{"formula": "Ga2NAs", "sg": "No. 115", "case": "[110], [001] shear strain component = +3%", "xc": "SCAN0", "calculated band gap [eV]": 1.39}
{"formula": "Hf2N2O", "sg": "I4/mmm", "xc": "DFT (LDA)", "calculated band gap [eV]": 1.78}
{"formula": "Cd3PbSe4", "sg": "No. 160", "case": "at the lattice parameters of Cd3HgSe4", "xc": "DD-r2SCANH", "calculated band gap [eV]": 1.90}
{"formula": "GaAl4N5", "sg": "No. 160", "xc": "DFT-HSE06", "calculated band gap [eV]": 4.11}
{"formula": "TiSiC2", "sg": "R3m", "case": "-1% biaxial strain in the (0001) plane", "xc": "HISS", "calculated band gap [eV]": 1.99}
{"formula": "ScIn2AlN4", "sg": "No. 10", "xc": "TPSSh", "calculated band gap [eV]": 1.65}
{"formula": "Li2In2Se3Te", "sg": "No. 5", "case": "at the lattice parameters of Li2Ga2Se3Te", "xc": "DFT-HSE06", "calculated band gap [eV]": 2.57}
{"formula": "Ca4As2BrI", "sg": "No. 166", "case": "[11-20], [1-100] shear strain component = +1.5%", "xc": "DFT-HSE06", "calculated band gap [eV]": 2.19}
{"formula": "GaPO4", "sg": "No. 82", "case": "uniaxial strain ∥ [110]: +1.5%", "xc": "DFT-r2SCAN", "calculated band gap [eV]": 5.52, "measured": "unstrained GaPO4 (P3121): band gap = 7.1 eV"}
{"formula": "Pb2MnO3", "sg": "No. 71", "xc": "DFT (LDA)", "remark": "not the ground state", "calculated band gap [eV]": 0.00}
{"formula": "Sc2ZrN3", "sg": "Immm", "xc": "AM05", "calculated band gap [eV]": 0.00}
{"formula": "TiWS2Te2", "sg": "P-6m2", "case": "-1% uniaxial strain along [11-20]", "xc": "DFT (LDA)", "calculated band gap [eV]": 0.00}
{"formula": "HfOsCoGa", "sg": "No. 216", "xc": "mBEEF", "calculated band gap [eV]": 0.00}
{"formula": "GaAlBP3", "sg": "No. 156", "case": "under biaxial strain of +0.75% in the (0001) plane", "xc": "DSH", "calculated band gap [eV]": 1.81}
{"formula": "CsAgF2", "sg": "No. 166", "case": "at the lattice parameters of RbAgF2", "xc": "DD-r2SCANH+SOC", "calculated band gap [eV]": 6.61}
{"formula": "Zr3Ti3Zn2Si", "sg": "No. 189", "xc": "DFT-PBEsol", "calculated band gap [eV]": 0.00}
{"formula": "Au2Al", "sg": "Cmc21", "xc": "LDA (VWN)", "calculated band gap [eV]": 0.00, "measured": "Au2Al (phase not stated): band gap = 0 eV (metallic, no gap)"}
{"formula": "Ti3Pt3GeSi2", "sg": "Imm2", "xc": "HSE12s", "calculated band gap [eV]": 1.63}
{"formula": "Mn4GaAl", "sg": "No. 65", "case": "under biaxial strain of -1.2% in the (001) plane", "xc": "SCAN+rVV10", "calculated band gap [eV]": 0.00}
{"formula": "Rb4SSe", "sg": "No. 123", "case": "under biaxial strain of -1% in the (001) plane", "xc": "GAM", "calculated band gap [eV]": 1.58}
{"formula": "Mg2LaZn2", "sg": "I4/mmm", "case": "-2% biaxial strain in the (110) plane", "xc": "TM", "calculated band gap [eV]": 0.00}
{"formula": "SrCa3Sn2O8", "sg": "Pm", "xc": "DFT-PBEsol", "calculated band gap [eV]": 2.77}
{"formula": "Sr2ZnSi3", "sg": "No. 8", "case": "at the lattice parameters of Sr2ZnAl3", "xc": "vdW-DF-cx", "calculated band gap [eV]": 0.00}
{"formula": "Ga2S2Te", "sg": "No. 109", "case": "under biaxial strain of +0.75% in the (110) plane", "xc": "MS2", "calculated band gap [eV]": 2.50}
{"formula": "GaAlPN", "sg": "No. 25", "xc": "DFT-HSE06", "remark": "doubtful", "calculated band gap [eV]": 0.41}
{"formula": "YOBr", "sg": "P4/nmm", "case": "on the lattice of LaOBr", "xc": "GW (G0W0@r2SCAN)", "calculated band gap [eV]": 5.84}
{"formula": "Rh7Co", "sg": "No. 225", "xc": "LDA+SOC", "remark": "not the ground state", "calculated band gap [eV]": 0.00}
{"formula": "MgCdRh2N2", "sg": "No. 123", "xc": "HSE12s", "calculated band gap [eV]": 0.00}
{"formula": "In2Ga2As3Sb", "sg": "No. 38", "case": "at the lattice parameters of In2Ga2P3Sb", "xc": "DFT-HSE06", "calculated band gap [eV]": 0.36}
{"formula": "MoTaCN", "sg": "No. 157", "xc": "DFT-HSE06", "calculated band gap [eV]": 0.00}
{"formula": "chalcopyrite CuGaTe2", "xc": "r2SCANh", "calculated band gap [eV]": 1.27, "measured": "band gap = 1.24 eV (at about 300 K)"}
{"formula": "MnZrF6", "sg": "No. 148", "xc": "DFT-HSE06", "calculated band gap [eV]": 5.53}